Simulation summary

| Formula | Symmetry | Case | experimental value | Theory | Remark | Result |
|---|---|---|---|---|---|---|
| (11$\bar{2}$0)-oriented rhombohedral RuSc$_{6}$NaI$_{12}$ surface | R$\bar{3}$, #148 | - | - | r2SCAN+rVV10 | - | adsorption energy of CO by the try's functional -0.72 eV; length of the adsorbed CO's bond 1.126 Å |
| Hf2Ta2B2C3 | P-6m2 | rich: C | - | DFT (r2SCAN) | - | surface energy of the lowest termination of the easiest face at the C-rich limit 3.22 J/m²; work function of the lowest termination of the easiest face at the C-rich limit 6.14 eV |
| cubic HfErN$_{2}$ | Fd$\bar{3}$m, #227 | - | - | DFT (r2SCAN) | 4f moments left out | net magnetic moment 0.00 μB per atom |
| Sr4Ru3O12 | R-3 | (10-17) surface | - | DFT (r2SCAN) | - | surface energy 0.85 J/m² |
| Cs10ICl9 | P4/mmm | - | - | r2SCAN+rVV10 | - | density 4.18 g/cm³; energy above competing phases 8 meV/atom; cohesive energy 3.33 eV/atom |
| trigonal BaTa$_{2}$O$_{6}$ (barium metatantalate) | P$\bar{3}$1m, #162 | (0001) face | - | DFT (r2SCAN) | - | surface energy 0.72 J/m² |
| tetragonal W$_{4}$Ni$_{2}$O$_{11}$Te$_{2}$ | I4/mmm, #139 | neutral oxygen vacancy defect ($\mathrm{Vac_{O}}$) | - | DFT (r2SCAN) | - | change of the net moment by a vacancy 2.23 μB |
| Ruddlesden–Popper Sn$_{2}$Ba$_{3}$O$_{7}$ | - | - | - | the study of doping limits (r2SCAN, against HSE06's band edges) | - | p-type doping limit above the valence-band top 0.94 eV; n-type doping limit below the conduction-band bottom -0.64 eV |
| monoclinic Y$_{2}$SnC$_{4}$N$_{8}$ | P2$_{1}$/m, #11 | - | - | DFT (r2SCAN) | - | density 3.72 g/cm³; energy above competing phases 44 meV/atom; cohesive energy 5.99 eV/atom |
| OsRh31Ge16 | Pm | - | - | DFT (r2SCAN) | - | formation energy -0.44 eV per atom |
| tetragonal ScTh$_{2}$La | P4/mmm, #123 | - | - | DFT (r2SCAN) | - | density 8.54 g/cm³; energy above competing phases 90 meV/atom; cohesive energy 4.87 eV/atom; states at Fermi level 1.44 per eV per atom |
| rhombohedral KNbO$_{3}$ (potassium niobate) | R3m, #160 | - | KNbO3 (orthorhombic perovskite, Amm2): formation enthalpy = -1336 kJ/mol (powder, 298 K, oxide melt solution calorimetry with thermochemical cycle) | hybrid DFT (HSE06) | - | formation energy -1.89 eV per atom |
| vaterite-type yttrium borate | C2/c, #15 | - | - | DFT (r2SCAN) | - | shear modulus 102 GPa; Young's modulus 257 GPa |
| tetragonal InNb$_{2}$Ta$_{7}$S$_{2}$ | P4/mmm, #123 | - | - | DFT (r2SCAN) | - | volume 18.8 Å³ per atom |
| orthorhombic MgB$_{2}$C$_{2}$ | Pmc2$_{1}$, #26 | - | - | DFT (r2SCAN) | - | volume 9.5 Å³ per atom |
| tetragonal MgSi$_{7}$P$_{2}$ | I$\bar{4}$m2, #119 | - | - | DFT (r2SCAN) | - | density 2.29 g/cm³; energy above competing phases 50 meV/atom; cohesive energy 4.28 eV/atom |